DFT results

DFT-PBE run on Mg3Cd3Zn2O8 (space group Pmm2) finished: volume = 11.3 Å³ per atom
MACE-MPA-0 (machine-learned potential) run on willemite-II trisilicon tetranitride (space group #220), under uniaxial strain of +1.2% in the [111] direction finished: volume = 9.8 Å³ per atom; vs experiment: unstrained Si3N4 (P63/m): volume = 10.39 Å³/atom (150 K, diffraction)
PET-OMat-S (machine-learned potential) run on tetragonal HfO₂ (hafnium(IV) oxide) (space group #137), -1.5% (110) biaxial strain finished: volume = 11.0 Å³ per atom; vs experiment: unstrained HfO2 (P21/c): volume = 11.53 Å³/atom (diffraction)
PET-OMat-S (machine-learned potential) run on rhombohedral ScTe₂Sb₃Se (space group #160), -3% (101̄0) biaxial strain finished: volume = 28.9 Å³ per atom